crystal; symmetry; system; method; remark; result; measured
Rh; Fm-3m; N trapped at a vacancy, N next to 5 Rh; r²SCAN+rVV10 on rescaled r²SCAN geometries; not checked against measurements; "ZPE-uncorrected E_bind(N_i–vacancy) with attraction taken as positive 0.93 eV; N–vacancy binding energy (relative to interstitial N, positive for attraction, with r2SCAN ZPE correction) 0.92 eV"; -
the reaction Pt(acac)* + H* → Pt* + Hacac* on Si-terminated PtSi(011) (axes b < a < c); -; Hacac: acetylacetone (enol), acac: acetylacetonate; RPBE//rev-vdW-DF2; the barrier may be far too high, as the path may not begin at the reactant's lowest pose; ΔE‡ from the separately adsorbed reactants 1.58 eV; -
decomposition of surface-bound Mo(CH₂CHCH₂)₂ to surface-bound Mo(CH₂CHCH₂)(CH₂CHCH) and hydrogen adatom on Mo(110); -; -; RPBE//rev-vdW-DF2; -; activation energy from the adsorbed reactant 0.66 eV; -
beta-SiC; -; Be_C, charge +4, Be relaxed off the site, like an interstitial beside a vacancy, no free-carrier scattering, 1e20 defects/cm³; r²SCAN + T-matrix and Boltzmann transport; "this method missed its lab check on dopants that give free carriers; the defect's scattering is probably a little low; may not be converged in the phonon mesh"; "phonon thermal conductivity at 300 K with mean free paths limited to 20 nm by boundary scattering 26.9 W/mK; phonon thermal conductivity at 300 K with mean free paths limited to 100 nm by boundary scattering 54.5 W/mK; phonon thermal conductivity at 300 K with mean free paths limited to 1000 nm by boundary scattering 96.6 W/mK"; -
tetragonal (P42/nmc) phase of HfO₂ doped with Tb on 12.5% of cation sites, with 3.12% of the O sites vacant for charge compensation; -; stress-free, one quasi-random Hf28Tb4O62 cell; DFT (LDA); "the same calculation in r2SCAN+rVV10 missed its lab check; the tetragonal cell is distorted, and is tetragonal only on average; the cell is held, and may deform if free"; "ε_r^S (static, mean) 32.3; lowest principal low-frequency permittivity at constant strain, electronic plus ionic 29.3; intermediate principal static dielectric constant at constant strain 31.0; ε_max^S (static, largest principal value) 36.5"; -
α-GaN; -; Ni_Ga, net spin 3 μB at charge 0 and 2 μB at charge -1; HISS; such values missed their lab check; "emission FWHM at 0 K for electron capture in charge state 0 0.49 eV; photoluminescence linewidth at 0 K for recombination of a valence-band hole with the defect in charge state -1 0.46 eV"; -
quartz (SiO₂); P3₂21; Naᵢ, charge 0, spin 1/2, about C1 symmetry, nucleus: Na with 6 O at 2.18 to 2.42 Å, part of the defect, 2.71 Å from the atom with the most spin; DD-PBE0 on HSE06 geometries; this charge is never the stable one; "sodium-23 electric quadrupole coupling constant eQV_zz/h -4.04 MHz; Voronoi spin population of the atom 0.002 electrons"; -
Mo1 Si2; I4/mmm; phosphorus on the silicon sublattice at the (110) stacking fault, with a shift of 1/4[1-11]; DFT-r2SCAN; not checked against measurements; "segregation energy at the site closest to the fault plane (negative = bound) 0.197 eV; minimum segregation energy among sites near the fault, negative if attractive 0.047 eV"; -
enol-form Hacac on the clean Ru(0001) surface; -; coverage 0.99 per nm², intact; r²SCAN+rVV10; this method missed its lab check; electronic adsorption energy ΔE_ads, exothermic negative -2.15 eV; -
wz-ZnO with a cation-site Mg concentration of 33.3%; -; (0001) film at +1% biaxial strain, one quasi-random Zn32Mg16O48 cell, uniform polarization reversal through the layered hexagonal structure; r²SCAN+rVV10; -; "c-axis spontaneous polarization, half the polarization change on switching 77.8 μC cm⁻²; average displacement of the anions with respect to the cations 1.133 angstrom; average effective charge carried by an anion during switching -2.03 e"; -
the reactant complex of the gas-phase reaction Al(CH3CH(CH3)O)(CH3)2 + cyclo[CH2SiH2CH2SiH2] → Al(CH2SiH2CH2SiH2CH3)(CH3CH(CH3)O)(CH3); -; "singlet; second reactant: a molecular model of a carbosilane ring of two Si; surface modeled: a low-k organosilicate"; PW6B95-D3(BJ)//ωB97X-D3(BJ); not checked against measurements; enthalpy at 298 K with respect to the infinitely separated reactants -34.5 kJ/mol; -
parallel-stacked bilayer InSe in the AbbA BccB configuration; -; under a vertical pressure of 0.5 GPa, sites lettered from the bottom, anions in capitals; HSE06 on r²SCAN+rVV10 geometries; not checked against measurements; calculated bandgap 1.83 eV; -
the gas-phase dissociation Cu(acac)(OH2) → Cu(acac) + H2O; -; acac: acetylacetonato; PBE0-D3(BJ)//ωB97X-D3(BJ); not checked against measurements; energy required to break the bond at T = 0 K 0.67 eV; -
initially bare Ir(100), after adsorbing 20.4 H per nm²; -; 1.18 nm² cell; r²SCAN+rVV10; -; N_broken (back bonds, per cell) 0.0; -
β-Si3N4; P63/m; Cd on Si's site, net spin 1 μB at charge +1 and 2 μB at charge 0; DFT-r2SCAN; "the spin is unsure; a lower electronic state was found; one charge would lose its carrier to a band; such values missed their lab check"; E_rel (q = 0, from the q = +1 geometry) 3.77 eV; -
amorphous 10:1:1 indium-gallium-zinc oxide; -; "O atom (of a hydroxyl; neighbours In at 2.18 Å (which has 5 O), In at 2.19 Å (5 O); H at 0.982 Å; 0.98 Å from the defect) at interstitial H (charge +1; as a hydroxyl; nearest metals In at 2.6 Å, In at 2.6 Å, In at 3.0 Å, In at 3.1 Å and In at 3.2 Å), 1 eV broadening, energy scale calibrated to ZnO's measured peak"; r²SCAN with a full core hole; "such values missed their lab check; a learned potential made the glass; includes a lasting rearrangement of the glass"; "X-ray absorption onset E_onset at the O K edge (0.25 Mb criterion) 532.84 eV; spectral centroid E_c of the oxygen K-edge absorption in the range 528 to 548 eV 539.13 eV; O K-edge XAS peak position (1st of 2 peaks) 536.7 eV; energy of the 2nd of 2 maxima in the oxygen K-edge X-ray absorption spectrum 539.1 eV"; -
diamond cubic Si; -; Zn_Si–Oᵢ pair, in its lowest form at each charge; DFT-HSE06; -; "lowest principal value of the force dipole tensor at defect charge q = -1, Fermi level at the top of the valence band (positive when it dilates the crystal) 0.8 eV; middle principal elastic dipole moment at charge -1, Fermi level at VBM (sign convention: positive expands the crystal) 7.3 eV; largest principal elastic dipole component, q = -1, Fermi level referenced to and set at the VBM (positive sign for lattice dilation) 16.8 eV"; -
HfO2; Pca21; N on O's site, charge +2, spin 1/2, on the O site with 3 Hf at a mean 2.10 Å, about C1 symmetry, nucleus: Hf with 7 O at 2.08 to 2.28 Å, 3.08 Å from the atom with the most spin; PBEsol on HSE06 geometries; the electron may be partly the host's own; Voronoi spin population of the atom 0.010 electrons; -
α-Al₂O₃; -; Si_Al–Hᵢ pair, charge -1, spin 1/2, about C3 symmetry, nucleus: Si with 1 H at 1.41 Å and 3 O at 1.80 Å, part of the defect and with the most spin; DFT-HSE06; the isotropic part lacks core polarization; "smallest-magnitude principal value of the ²⁹Si hyperfine tensor -2110 MHz; ²⁹Si principal hyperfine coupling constant (intermediate in magnitude) -2110 MHz; ²⁹Si principal hyperfine coupling constant of largest magnitude -2271 MHz"; -
gas-phase dissociation Bi(vinyl) → Bi + C2H3; -; -; B2GP-PLYP-D3(BJ)//ωB97X-D3(BJ); not checked against measurements; energy required to break the bond at T = 0 K 2.16 eV; -
wurtzite AlN; -; Sn_Al, charge -1, no free-carrier scattering, 1e20 defects/cm³; PBEsol (partly with r²SCAN force constants) + T-matrix and Boltzmann transport; the same calculation in r2SCAN missed its lab check on dopants that give free carriers; "avg. phonon-defect scattering rate (ΔM only, f = 2 THz) 2.3 ns⁻¹; avg. phonon-defect scattering rate (ΔM only, f = 3 THz) 22 ns⁻¹; avg. phonon-defect scattering rate (ΔM only, f = 4 THz) 210 ns⁻¹; avg. phonon-defect scattering rate (ΔM only, f = 6 THz) 110 ns⁻¹; avg. phonon-defect scattering rate (ΔM only, f = 8 THz) 65 ns⁻¹; avg. phonon-defect scattering rate (ΔM only, f = 12 THz) 65 ns⁻¹"; -
C4 Ru1 Sc3; Immm; r2SCAN structure, axes a < b < c; r²SCAN + Boltzmann transport with a constant mean free path; "not checked against measurements; the lattice has imaginary phonons at 295 K in one or more functionals"; "transverse ordinary magnetoresistance Δρ/ρ_0 (three-axis mean, B × mean free path = 100 T·nm) 1.9 %; transverse ordinary magnetoresistance Δρ/ρ_0 (three-axis mean, B × mean free path = 1000 T·nm) 43 %; orbital magnetoresistance with field parallel to current (average of three axes, B times mean free path = 100 T nm) 0.82 %; orbital magnetoresistance with field parallel to current (average of three axes, B times mean free path = 1000 T nm) 11 %"; -
monoclinic ZrO2; P21/c; Os on Zr's site, net spin 1 μB at charge -3 and 0 μB at charge -4, in a metastable form at charge -4; DFT-r2SCAN; "one charge is never the lowest (negative U); it has rearranged away from the named sites; one charge would lose its carrier to a band; such energies were too low in their lab check"; vertical photoionization energy for electron emission from charge state -4 0.64 eV; -
bixbyite In2O3; Ia-3; Ru on In's site, on the 8a site with 6 O neighbours at a mean 2.18 Å; r²SCAN with HSE06 band edges; a further charge may be stable; "highest stable defect charge state 2 e; lowest charge state that is stable 0.00 e"; -
Mg1 Ni2 P1; Pnma; r2SCAN structure, axes c < b < a; DFT-r2SCAN; -; ballistic conductance per unit area across the (111) plane 0.322 ×10¹⁵ S/m²; -
the gas-phase dissociative ionization e⁻ + TeO2Br2 → TeO2Br⁺ (rearranged) + Br + 2 e⁻; -; -; PBE0-D3(BJ)//ωB97X-D3(BJ); not checked against measurements; 0 K thermochemical threshold energy 11.16 eV; -
isolated neutral O–Ca atom pair; -; lowest electronic state found; scalar-relativistic r²SCAN; -; "ε_HOMO(R = 0.35 Å) -4.39 eV; ε_HOMO(R = 0.4 Å) -2.71 eV; ε_HOMO(R = 0.45 Å) -1.44 eV; ε_HOMO(R = 0.5 Å) -2.93 eV; ε_HOMO(R = 0.6 Å) -2.47 eV; ε_HOMO(R = 0.7 Å) -2.56 eV"; -
wurtzite AlN with Li on 8.33% of the cation sites and Ta on 8.33% of the cation sites; -; stress-free, one quasi-random Al40Li4Ta4N48 cell; DFT-HSE06; not checked against measurements; "unit-cell dimension a 3.166 angstrom; c-axis lattice parameter 4.944 angstrom"; -
gas-phase ion-pair formation e⁻ + BMeI → BMe⁺ + I⁻ + e⁻; -; -; r²SCAN-D4//ωB97X-D3(BJ); not checked against measurements; 0 K thermochemical threshold energy 8.28 eV; -
amorphous InGaZnO4 of low density (4.75 g/cm³); -; "In atom (with a share of the trapped electrons; neighbours O at 2.11, 2.21, 2.24 and 2.25 Å; nearest metal Zn at 2.58 Å; 1.52 Å from the defect) at an O vacancy (charge 0; the missing O was bonded to 1 In, 1 Ga and 1 Zn; nearest metals In at 1.5 Å, Zn at 1.7 Å, Ga at 2.7 Å, Zn at 2.9 Å and Zn at 3.5 Å)"; HSE06 on r²SCAN geometries; "such values missed their lab check, which had only other elements; a learned potential made the glass; includes a lasting rearrangement of the glass"; "nuclear quadrupole interaction constant C_Q(¹¹⁵In) -254 MHz; electric field gradient asymmetry parameter 0.57"; -
oxygen vacancy in amorphous In–Ga–Zn–O (In:Ga:Zn = 2:1:2); -; 27 sampled sites that can trap electrons, Fermi level at the conduction band minimum; HISS; "a learned potential made the glass; not checked against measurements"; "fraction of sites with stable charge state +2 63 %; fraction of sites with stable charge state 0 37 %"; -
Ta₃AlC₂ MAX phase; -; -; DFT-r2SCAN; -; "length of lattice vector a 3.0876 angstrom; c-axis lattice parameter 19.1877 angstrom"; a = 3.1, c = 19.2 Å (293 K, diffraction)